WTaIrPt (space group Pmm2, No. 25), under an applied pressure of 8 GPa; DFT (r2SCAN); density of states within about 0.2 eV of the Fermi energy 0.620 states/eV per atom; mean Fermi speed 4.474 10⁵ m/s
In2Ga2SSe3 (space group P3m1, No. 156), under an applied pressure of 1 GPa; HSE06@PBE; computed lowest direct band-gap energy E_dir 1.290 eV
TaNbCN (space group R3m, No. 160); DFT-PBE; cell volume per atom 11.1 A^3/atom
Ti3CN2 (space group Cmcm, No. 63); PET-OMat-S (machine-learned potential); vt (polycrystal) 5.902 km s⁻¹; elastic Debye temperature θD 907.5 K
CuMnSb (space group I-4m2), +2% biaxial strain in the (100) plane; MACE-MPA-0 (machine-learned potential); strain energy 4.239 meV atom⁻¹; average of the two in-plane principal stresses (tension taken as positive) 1.774 GPa
HgZn4S5 (space group R3m, No. 160), uniaxial strain ε = -1% along [1-100]; DFT-PBEsol; strain energy 0.553 meV atom⁻¹; axial stress under uniaxial loading (tensile positive) -0.777 GPa
ScGe2SbSe5 (space group P3m1); hybrid DFT (HSE06); computed band gap 0.97 eV
wurtzite magnesium telluride, +3% (10-10) biaxial strain; PET-OMAD-S+D3(BJ) (machine-learned potential); strain energy 8.987 meV atom⁻¹; average of the two in-plane principal stresses (tension taken as positive) 1.539 GPa
ScIn2AlO6 (space group P-6m2, No. 187); DFT-PBEsol; heat of formation -2.43 eV/atom
CdSnO3 (cadmium metastannate) (space group C2/m, No. 12); HSE06@PBE; computed band gap 2.02 eV [measured: CdSnO3 (Pnma): band gap 3.0 eV (powder)]
GdAgOSe (space group I41md); DFT-PBEsol; highest spin magnetic moment among all atomic sites 6.754 μB
CoPt2NiSi4 (space group Pm, No. 6); DFT (r2SCAN); cell volume per atom 13.4 A^3/atom
MgNiO2 (space group P3m1); mBJ; net spin moment 0.50 μ_B/atom
KHgSb (space group P63mc, No. 186); WC; heat of formation -0.29 eV/atom
GdPt2AgZn2 (space group Imm2, No. 44), +2.4% biaxial strain in (001), no Poisson relaxation; DFT-PBE; density of states within about 0.2 eV of the Fermi energy 0.441 states/eV per atom; spin polarisation near the Fermi level -13.23 %; highest spin magnetic moment among all atomic sites 6.803 μB; strain energy 15.33 meV atom⁻¹; average of the two in-plane principal stresses (tension taken as positive) 5.600 GPa
InBPAs (space group P3m1, No. 156), +1.6% (10-10) biaxial strain; DFT (r2SCAN); density of states within about 0.2 eV of the Fermi energy 0.045 states/eV per atom
Al4N3As (space group P3m1, No. 156), using the Al4N3P cell parameters; vdW-DF-cx (remark: doubtful: a control may not isolate what it is meant to, or may not be quite as described); density of states within about 0.4 eV of the Fermi energy 0.157 states/eV per atom
CaPd2Cd (space group Fm-3m, No. 225); DFT-PBEsol; density of states within about 0.2 eV of the Fermi energy 0.446 states/eV per atom; mean Fermi speed 6.879 10⁵ m/s; single-crystal elastic constant C11 86.76 GPa; single-crystal elastic constant C12 95.99 GPa; single-crystal elastic constant C44 49.37 GPa
Si3C2Ge (space group I-4m2); PET-MAD-S 1.6 (machine-learned potential) (remark: without LO-TO splitting); highest Γ-point phonon frequency 768 cm⁻¹
SrTiO3 (space group Amm2); MACE-MPA-0 (machine-learned potential); cell volume per atom 12.4 A^3/atom [measured: SrTiO3 (Pm-3m): volume 11.85 Å³/atom (diffraction)]
GeSiO4 (space group Cmmm), +2% uniaxial strain along [100]; DFT-PBEsol; strain energy 4.692 meV atom⁻¹; axial stress under uniaxial loading (tensile positive) 9.015 GPa
FeTaO4 (iron orthotantalate) (space group Cmmm, No. 65); DFT (r2SCAN) (remark: not the ground state); heat of formation -2.48 eV/atom
KVSO6 (space group P212121, No. 19); DFT (LDA) (remark: doubtful: the cell may not be fully relaxed); computed band gap 1.75 eV
FeCo2Au4 (space group R-3m, No. 166); EAM (force field); single-crystal elastic constant C44 38.92 GPa